PBE+D3(BJ) run on Zn3O2S [Imm2], (100) surface, 5.2 Å film finished: surface energy σ = 0.88 J/m^2
GGA-PBE run on TaVO5 [P2_1/m] finished: computed minimum direct band gap = 2.105 eV
r²SCAN run on ZrV2CN2 (11-20) [P3m1], 4.5 Å film finished: density of states within about 0.2 eV of the Fermi energy = 0.546 states/eV per atom
HSE06@PBE run on Pb2SSe [R-3m] finished: computed band gap = 0.79 eV [measured: PbS0.5Se0.5 (alloy, Fm-3m): band gap = 0.33 eV (300 K)]
optB88-vdW run on VCo3N [P4/mmm] finished: magnetic moment = 0.47 μ_B/atom
GGA-PBE run on CdS, (110) slab, about 15 Å thick, with Te for the outermost S finished: computed band gap = 0.68 eV
GGA-PBEsol run on In3Ga2P2As3 [R3m] finished: GH = 31.96 GPa, E_Hill = 82.11 GPa, C11 = 108.6 GPa, C12 = 43.15 GPa, C13 = 35.58 GPa
revTPSS run on In2AsP [P-4m2] (remark: doubtful: it includes the strain energy of another functional's geometry) finished: energy relative to the composition-weighted average of InP and InAs in their F-43m forms = 5.943 meV per atom